PET-OMat-S (machine-learned potential) gives CuGaSiSe4 (space group Ama2, #40) a polycrystalline shear wave velocity of 2.091 km/s and an elastic Debye temperature θ_D of 239.3 K. WC predicts that Cu5In2 (space group Cccm, #66) (remark: doubtful: it includes the strain energy of another functional's geometry) has a formation energy per atom of 0.0 eV/atom. r2SCAN+rVV10 predicts that Zr2InN MAX phase has a theoretical bandgap of 0.0 eV. HISS predicts that WCr2PtC (space group P4/mmm, #123) (+1% (001) biaxial strain) has a density of electronic states g(E) within roughly 0.4 eV on either side of the Fermi level of 0.311 states/eV per atom, a spin polarisation in the vicinity of the Fermi level of 17.62 % and a maximum spin magnetic moment on a single atom of 2.644 μ_B. GGA-PBEsol gives Sn2Pb2HgSe5 (space group Cm) a volume per atom of 27 Å³ per atom. optB88-vdW predicts that Mn5Ni (space group P-62m, #189) has a formation energy per atom of 0.0 eV/atom. GGA-PBEsol gives Sr4Cr2C (space group I4_1/amd, #141) (remark: not the ground state) a net spin moment of 1.5 μB/atom. HSE12s gives H4MnO2F2 (space group C2/m, #12) a theoretical bandgap of 5.5 eV. LDA predicts that Cu2CaGeS2Se2 (space group C2, #5) has a theoretical minimum direct band gap of 0.892 eV. BEEF-vdW predicts that Li2MnCl4 (space group I-4, #82) (collinear up-up-down state) has a net spin moment of 0.2 μB/atom. When SnSe (Pnma) is measured, the hole mass is 0.35 m_e (photoemission). LDA gives SnSe (space group P2_1/m, #11) a hole effective mass (harmonic mean over directions) of 0.163 m0. r²SCAN predicts that HfZr3Co4Pt4In4 (space group P-43m, #215) (collinear uudd ordering) (remark: doubtful) has an energy referenced to the solution from a parallel initial spin alignment of -6.440 meV per Co atom. PBEsol+D3 gives Kr (space group Fm-3m, #225) a volume per atom of 43 Å³ per atom. rVV10 predicts that C12H12F12 (space group P-1, #2) has a theoretical bandgap of 6.0 eV. r²SCAN gives InGa3Sb2As2 (space group P3m1, #156) (+1.2% uniaxial deformation along [1-100]) a length of lattice vector a of 4.270 Å, a length of lattice vector c of 14.03 Å, a mass density of 5.420 g cm⁻³, an average nearest-neighbor distance ⟨d_NN⟩ of 2.574 Å, a minimum first-shell distance around Sb of 2.620 Å and a d_max from Sb to its first coordination shell of 2.738 Å. In experiments on unstrained Bi4Se3 (R-3m), the volume is 30.08 Å³/atom (diffraction). r2SCAN+D4+SOC predicts that laitakarite (Bi4Se3) (+2.4% uniaxial deformation along [0001]) has a volume per atom of 31 Å³ per atom.